According to DFT (LDA), a freestanding sheet of GeSb2Se2Te2 in R3m (thickness 1 layer) (remark: doubtful) has an E_vac − E_VBM of 5.3 eV. According to PW91, Ir-site Ru in C15 Ir2Sr (25% Ru doping) (remark: doubtful: the average over energy may be far from the value at the Fermi level itself, and can even change the other way) has an electronic DOS in a window of about ±0.4 eV centered on the Fermi energy of 0.991 states/eV per atom. According to DFT-PBE, a (11-20)-oriented film of BiSb (≈9 Å thick, Sb → Pb substitution at the outermost Sb sites) has a mean nearest-neighbor separation of 3.052 Å, a geometric thickness (center to center of the outermost atoms) of 6.661 Å and a substituent–host NN distance in the slab of 3.117 Å. According to DFT-PBE, Cu2O(1 1 1) in Pn-3m (film 9.8 angstroms in thickness) has a conduction band minimum below the vacuum level of 4.3 eV. When Cu2O (cuprite, Pn-3m) is measured, the electron affinity is 3.1 eV (300 K, approximate). At the DFT-PBEsol level, high-temperature tetragonal NbPO5 shows a cell volume per atom of 12 Å3/atom. Experimentally, NbPO5 (P4/n) has a volume of 11.97 Å³/atom (298 K, diffraction). According to DFT-r2SCAN, a freestanding sheet of MoSSe in P63mc (thickness of 3 layers) (remark: doubtful) has an E_vac − E_VBM of 4.0 eV. At the DFT-PBE level, Ni(1 1 1) in Fm-3m (film 8.1 angstroms in thickness) shows an electronic DOS in a window of about ±0.2 eV centered on the Fermi energy of 1.769 states/eV per atom, a spin polarisation in the vicinity of the Fermi level of -80.50 % and a maximum atom-resolved spin moment of 0.742 Bohr magnetons. At the HSE06@PBE level, PbSnI6 in R3 shows a theoretical smallest direct gap of 1.414 eV. According to rev-vdW-DF2, PAsO4 in Pnma has a m_h* (harmonic average over directions) of 4.143 m0. According to optB88-vdW, a freestanding sheet of ZrHfSe4 in C2/m (thickness 1 layer) has an E_vac − E_VBM of 5.7 eV. At the DFT-PBE level, V substituting for W in WGeSi in I4mm (11.1% V) shows an electronic DOS in a window of about ±0.4 eV centered on the Fermi energy of 0.232 states/eV per atom. According to optB86b-vdW, a neutral Li interstitial defect in Hf2S2SeTe in P3m1 (24-atom supercell, referenced to the pure elements) (remark: doubtful: it includes the strain energy of another functional's geometry) has an energy of formation of -1.3 eV. At the DFT-HSE06 level, Cs2GeCl6(1 1 1) in Fm-3m (film 11.8 angstroms in thickness) shows a theoretical band-gap energy of 3.7 eV. At the DFT-r2SCAN level, Se-site Br (site 1 of 3) in Mo2Se3Te in P3m1 (-3% biaxial strain in the (0001) plane, 1/12 doping) (remark: doubtful: it includes the strain energy of another functional's geometry) shows a substitution energy of 1.2 eV. At the r²SCAN+D3(BJ)-ATM level, a freestanding sheet of ZrHf2Se6 in C2/m (thickness of 3 layers) shows a theoretical smallest direct gap of 0.748 eV. According to DFT-PBE, a neutral N interstitial in Ru in Fm-3m (27-atom cell) has an electronic DOS in a window of about ±0.4 eV centered on the Fermi energy of 1.016 states/eV per atom. At the DFT-PBEsol level, In4Sb3As in P-43m shows a cell volume per atom of 33 Å3/atom. At the DFT-HSE06 level, the (10-10) surface of GeS2 in P3221 (11.5 Å film) shows a theoretical band-gap energy of 3.0 eV. In the lab, bulk GeS2 (amorphous) shows an optical gap of 3.2 eV (298 K, approximate). According to r²SCAN+D3(BJ), a freestanding sheet of InBi2SbTe6 in Pm (thickness 1 layer) has a mean nearest-neighbor separation of 2.996 Å, a geometric thickness (center to center of the outermost atoms) of 7.436 Å, a lattice constant a of 4.317 Å and a lattice parameter b of 7.481 Å. According to DFT-PBE, tetragonal HfO2(1 0 0) (film 10.8 angstroms in thickness) has an E_vac − E_VBM of 5.9 eV. At the DFT-PBEsol level, Ga3BP3Sb in P3m1 shows an electronic DOS in a window of about ±0.4 eV centered on the Fermi energy of 0.137 states/eV per atom. According to DFT-PBE, In2AlGaO6 in Pm has an average distance d_avg from Al to the 5 nearest atoms of 1.897 Å and an average distance d_avg from Ga to the 5 nearest atoms of 1.962 Å. According to DFT-PBE, Cr2WSi6(0 0 1) in C222 (film 12.8 angstroms in thickness) (remark: doubtful: it includes the strain energy of another functional's geometry) has a γ_surf of 1.8 J/m^2. At the revPBE+D3(BJ) level, a freestanding sheet of Sn2MgO3 in Cmc21 (thickness 1 layer) shows a conduction band minimum below the vacuum level of 3.5 eV.